{"formula": "Cu2HgGeSSe3", "sg": "Cm", "case": "at 2 GPa", "xc": "PET-OMat-S (machine-learned potential)", "mean atomic volume [Å³/atom]": 22.3}
{"formula": "TaNbGeSi3", "sg": "P4mm", "xc": "DFT-HSE06", "mean atomic volume [Å³/atom]": 14.9}
{"formula": "TiMoTe4", "sg": "Pmmn", "xc": "rVV10", "mean atomic volume [Å³/atom]": 27.3}
{"formula": "B2PAs", "sg": "P-4m2, No. 115", "xc": "AM05", "mean atomic volume [Å³/atom]": 12.5}
{"formula": "LiYPdSi", "sg": "F-43m, No. 216", "xc": "DFT (LDA)", "mean atomic volume [Å³/atom]": 15.8}
{"formula": "BeZnPbSiAs4", "sg": "I-4", "xc": "MACE-MPA-0 (machine-learned potential)", "mean atomic volume [Å³/atom]": 23.1}
{"formula": "GaAl3N4", "sg": "Pmn21, No. 31", "xc": "r2SCAN+D3(BJ)-ATM", "mean atomic volume [Å³/atom]": 10.6}
{"formula": "Li6PO5I", "sg": "F-43m", "xc": "DFT (LDA)", "mean atomic volume [Å³/atom]": 11.1}
{"formula": "Ta2WNi", "sg": "P4/mmm, No. 123", "xc": "DFT-r2SCAN", "mean atomic volume [Å³/atom]": 15.6}
{"formula": "Pd4SnBi", "sg": "F-43m, No. 216", "xc": "rev-vdW-DF2", "mean atomic volume [Å³/atom]": 18.5}
{"formula": "ZnPb3S3Se", "sg": "R3m, No. 160", "xc": "PET-MAD-S 1.6 (machine-learned potential)", "mean atomic volume [Å³/atom]": 24.8}
{"formula": "LaPbSOCl", "sg": "Pm, No. 6", "xc": "DFT-PBEsol", "mean atomic volume [Å³/atom]": 25.2}
{"formula": "ScIn2AlN4", "sg": "R-3m", "xc": "OFR2", "mean atomic volume [Å³/atom]": 11.2}
{"formula": "Li2InCl3", "sg": "Immm, No. 71", "xc": "DFT-r2SCAN", "mean atomic volume [Å³/atom]": 22.3}
{"formula": "WRuIr2", "sg": "Cmcm, No. 63", "xc": "DFT-PBEsol", "mean atomic volume [Å³/atom]": 14.1}
{"formula": "SrPtAuIn", "sg": "R3m, No. 160", "xc": "SevenNet-l3i5 (machine-learned potential)", "mean atomic volume [Å³/atom]": 25.0}
{"formula": "MgHg2Zn2S5", "sg": "R3m, No. 160", "xc": "DFT-r2SCAN", "mean atomic volume [Å³/atom]": 22.6}
{"formula": "monoclinic BaCO3", "case": "8 GPa", "xc": "vdW-DF-cx", "mean atomic volume [Å³/atom]": 11.9, "experimental value": "BaCO3 (Pnma) at ambient pressure: volume 15.19 Å³/atom (diffraction)"}
{"formula": "A15 Nb3Rh", "xc": "DFT-PBEsol", "mean atomic volume [Å³/atom]": 16.7, "experimental value": "volume 16.73 Å³/atom (diffraction)"}
{"formula": "CdHg5S2Te4", "sg": "P3m1, No. 156", "xc": "Stillinger-Weber (force field)", "mean atomic volume [Å³/atom]": 30.6}
{"formula": "Fe6BGe2", "sg": "P-62m, No. 189", "xc": "DFT-HSE06", "remark": "doubtful: the cells may be in different spin or electronic states, so their differences needn't come from the stated change", "mean atomic volume [Å³/atom]": 12.0}
{"formula": "V3Cu5", "sg": "Amm2, No. 38", "xc": "DFT-r2SCAN", "remark": "doubtful", "mean atomic volume [Å³/atom]": 12.5}
{"formula": "Na2HOBr", "sg": "P21/m, No. 11", "xc": "DFT-PBEsol", "mean atomic volume [Å³/atom]": 16.5}
{"formula": "FeCo3Mn4", "sg": "Im-3m, No. 229", "xc": "MEAM (force field)", "mean atomic volume [Å³/atom]": 11.5}
{"formula": "NaAg4Br5", "sg": "I4/mmm, No. 139", "case": "under biaxial strain of +1.6% in the (001) plane", "xc": "DFT-HSE06", "mean atomic volume [Å³/atom]": 25.5}
{"formula": "Cu3BS4", "sg": "I-42m, No. 121", "xc": "DFT-r2SCAN", "mean atomic volume [Å³/atom]": 15.7}
{"formula": "Ti3TaGe2", "sg": "P-3m1, No. 164", "xc": "PET-MAD-S 1.6 (machine-learned potential)", "mean atomic volume [Å³/atom]": 15.8}
{"formula": "Ca2RhPdGa", "sg": "Imm2, No. 44", "xc": "HISS", "mean atomic volume [Å³/atom]": 21.3}
{"formula": "CuAuCdGeS3Te", "sg": "P1, No. 1", "case": "1 GPa", "xc": "MACE-MPA-0 (machine-learned potential)", "mean atomic volume [Å³/atom]": 23.5}
{"formula": "CdI2-type VI2", "sg": "P-3m1, No. 164", "case": "uniaxial strain ∥ [1-100]: +3%", "xc": "MACE-MPA-0+D3(BJ) (machine-learned potential)", "mean atomic volume [Å³/atom]": 33.0}
{"formula": "Ba2P", "sg": "I41/amd", "xc": "DFT-r2SCAN", "mean atomic volume [Å³/atom]": 48.9}
{"formula": "L12 Pt3Al", "case": "uniaxial strain ∥ [111]: -1.5%", "xc": "DFT-r2SCAN", "mean atomic volume [Å³/atom]": 14.6}